- Pb2ScNbO6 (R-3): r2SCAN mean atomic volume 13.4 Å³/atom
- InAlSb2 (P3m1): PBEsol mean atomic volume 31.7 Å³/atom
- Te2O2SeS (Pm): r²SCAN+D3(BJ) mean atomic volume 19.7 Å³/atom
- B19 TiPd, +1.2% biaxial strain in the (100) plane: HSE06 mean atomic volume 15.6 Å³/atom [measured: unstrained TiPd (Pm-3m): volume 16.08 Å³/atom (diffraction)]
- B11 TiAg: LDA mean atomic volume 16.0 Å³/atom [measured: TiAg (P4/mmm): volume 17.17 Å³/atom (diffraction)]
- BaCaBiTaO6 (Cm): PBEsol mean atomic volume 14.6 Å³/atom
- BaCa2Ag (P4/mmm): r²SCAN+SOC mean atomic volume 37.8 Å³/atom
- Mg2OS (Pmmn), +1.6% biaxial strain in the (001) plane: r²SCAN+D3(BJ) mean atomic volume 13.8 Å³/atom
- Be2CuAlTe4 (I-42m), at 1.5 GPa: PBEsol mean atomic volume 23.8 Å³/atom
- InGaAlAs3 (P3m1), -3% uniaxial strain along [0001]: PBEsol mean atomic volume 24.1 Å³/atom
- In3GaPAs3 (P3m1): LDA mean atomic volume 25.4 Å³/atom
- RbNiPF6 (P3): r2SCAN mean atomic volume 16.6 Å³/atom
- purple plague (AuAl2) (Fm-3m), -1.2% biaxial strain in the (001) plane: EAM (force field) mean atomic volume 20.1 Å³/atom [measured: unstrained AuAl2 (Fm-3m): volume 18.00 Å³/atom (diffraction)]
- Ti2InN MAX phase: r2SCAN mean atomic volume 14.3 Å³/atom
- Na2Pd3O4 (Immm): r2SCAN mean atomic volume 12.2 Å³/atom
- Mg4S2SeTe (I-42m): LDA mean atomic volume 25.7 Å³/atom
- SrCo2Al3 (P6/mmm): r²SCAN+rVV10 mean atomic volume 16.7 Å³/atom
- rock-salt BaO (Fm-3m), +1.6% uniaxial strain along [001]: r2SCAN mean atomic volume 21.5 Å³/atom
- Ni2PtPd (P4/mmm): HSE06 mean atomic volume 13.6 Å³/atom
- Al3PAs2 (Imm2), at 4 GPa: PBEsol mean atomic volume 21.0 Å³/atom
- zinc-blende MgSe (F-43m), +2.25% biaxial strain in the (111) plane: HSE06 mean atomic volume 27.0 Å³/atom
- WMoS3Te (P3m1): r²SCAN+D3(BJ) mean atomic volume 19.5 Å³/atom
- TiTa5 (C2/m): HSE06 mean atomic volume 17.9 Å³/atom
- Rb2AuF (R-3m): r2SCAN mean atomic volume 30.3 Å³/atom
- InGa2N2As (P3m1): PET-OMat-S (machine-learned potential) mean atomic volume 16.8 Å³/atom
- YZn2Ge2 (P-3m1): r2SCAN mean atomic volume 20.1 Å³/atom
- ScInCaSe3 (Cmcm): r²SCAN0 mean atomic volume 27.0 Å³/atom
- AuAg2 (Immm): PBEsol mean atomic volume 16.7 Å³/atom
- NbO2F (Cc): r²SCAN+D3(BJ) mean atomic volume 14.1 Å³/atom
- CdHgSTe (R3m): HISS mean atomic volume 29.7 Å³/atom
- BaTeI (Immm): rVV10 mean atomic volume 43.9 Å³/atom
- RbBrF6 (R-3m): r2SCAN mean atomic volume 16.5 Å³/atom